{"compound": "orthorhombic MoO3", "system": "2D slab, layer count 2", "method": "PBE0@PBE", "ionization energy [eV]": 9.9, "lab value": "MoO3 (Pnma): ionisation energy 9.5 eV"}
{"compound": "zinc-blende InP", "space_group": "F-43m", "system": "(110) surface, 16.6 Å film", "method": "PBEsol", "ionization energy [eV]": 5.2, "lab value": "ionisation energy 5.85 eV ((110) face, photoemission)"}